Calculated properties

* B2 MgAg (Pm3̄m, No. 221), at 5 GPa: LDA (remark: without LO-TO splitting) highest Γ-point phonon frequency 239 cm⁻¹
* ZrTaAl₂ (P4/mmm, No. 123): GGA-PBEsol (remark: without LO-TO splitting) highest Γ-point phonon frequency 312 cm⁻¹
* zincblende beryllium telluride: GGA-PBEsol (remark: without LO-TO splitting) highest Γ-point phonon frequency 471 cm⁻¹; vs experiment: BeTe (F-43m): highest zone-centre phonon = 461 cm⁻¹ (film, Raman scattering)
* SrGaSnH (P3m1, No. 156): PET-OMAD-S (machine-learned potential) (remark: without LO-TO splitting) highest Γ-point phonon frequency 1168 cm⁻¹
* BAl₂AsSb₂ (I4̄m2, No. 119): PET-OMAD-S+D3(BJ) (machine-learned potential) (remark: without LO-TO splitting) highest Γ-point phonon frequency 519 cm⁻¹
* AlTaC2 (R-3m): PET-MAD-S 1.6 (machine-learned potential) (remark: without LO-TO splitting) highest Γ-point phonon frequency 812 cm⁻¹
* fluorite cadmium(II) fluoride, lattice fixed to that of CaF₂: PET-OMat-S (machine-learned potential) (remark: without LO-TO splitting) highest Γ-point phonon frequency 278 cm⁻¹; vs experiment: unstrained CdF2 (Fm-3m): highest zone-centre phonon = 315 cm⁻¹ (300 K, Raman scattering)
* HfAu₂Sn (Fm3̄m, No. 225): LDA (remark: without LO-TO splitting) highest Γ-point phonon frequency 114 cm⁻¹
* fluorite-type platinum dialuminide, (110)-plane biaxial strain: +1.5%: PET-OMAD-S (machine-learned potential) (remark: without LO-TO splitting) highest Γ-point phonon frequency 291 cm⁻¹
* Ta₃Ni (Pm3̄m, No. 221): GGA-PBEsol (remark: without LO-TO splitting) highest Γ-point phonon frequency 196 cm⁻¹
* WHfN₂ (P6̄m2, No. 187): GGA-PBEsol (remark: without LO-TO splitting) highest Γ-point phonon frequency 601 cm⁻¹
* ruthenium aluminide (Pm3̄m, No. 221), lattice fixed to that of RuSi: PET-OMat-S (machine-learned potential) (remark: without LO-TO splitting) highest Γ-point phonon frequency 350 cm⁻¹
* orthorhombic platinum silicide: PET-OMAD-S (machine-learned potential) (remark: without LO-TO splitting) highest Γ-point phonon frequency 415 cm⁻¹
* hexagonal tantalum diboride, biaxially strained by -3% in the (112̄0) plane, cell otherwise fixed: GGA-PBEsol (remark: without LO-TO splitting) highest Γ-point phonon frequency 920 cm⁻¹
* InBNAs (R3m, No. 160): GGA-PBEsol (remark: without LO-TO splitting) highest Γ-point phonon frequency 945 cm⁻¹
* rocksalt lithium chloride (Fm3̄m, No. 225), (001)-plane biaxial strain: +3.6%: GGA-PBEsol (remark: without LO-TO splitting) highest Γ-point phonon frequency 267 cm⁻¹; vs experiment: LiCl (Fm-3m): highest zone-centre phonon = 201 cm⁻¹ (film, far-infrared transmission)
* GaAl2P2As (I-4m2): GGA-PBEsol (remark: without LO-TO splitting) highest Γ-point phonon frequency 437 cm⁻¹
* ordered Hf₀.₇₅Zr₀.₂₅N (P6̄m2, No. 187): GGA-PBEsol (remark: without LO-TO splitting) highest Γ-point phonon frequency 659 cm⁻¹
* Ga (Cmce), at 5 GPa: GGA-PBEsol (remark: without LO-TO splitting) highest Γ-point phonon frequency 264 cm⁻¹; vs experiment: Ga (Cmce) at ambient pressure: highest zone-centre phonon = 246 cm⁻¹ (Raman scattering)
* carbon (Fd3̄m, No. 227), at 16 GPa: GGA-PBEsol (remark: without LO-TO splitting) highest Γ-point phonon frequency 1353 cm⁻¹; vs experiment: C (diamond, Fd-3m) at ambient pressure: highest zone-centre phonon = 1332 cm⁻¹ (single crystal, Raman)
* GaBAsSb (R3m, No. 160): MACE-MPA-0 (machine-learned potential) (remark: without LO-TO splitting) highest Γ-point phonon frequency 395 cm⁻¹
* MoP (P-6m2), +4.5% biaxial strain in the (10-10) plane, other dimensions held: r²SCAN (remark: without LO-TO splitting) highest Γ-point phonon frequency 358 cm⁻¹; vs experiment: unstrained MoP (P-6m2): highest zone-centre phonon = 409 cm⁻¹ (single crystal, Raman at room temperature)
* SnGeSi₄ (I4̄m2, No. 119): PET-OMAD-S (machine-learned potential) (remark: without LO-TO splitting) highest Γ-point phonon frequency 458 cm⁻¹
* TiRhAl₂ (P4/mmm, No. 123): GGA-PBEsol (remark: without LO-TO splitting) highest Γ-point phonon frequency 388 cm⁻¹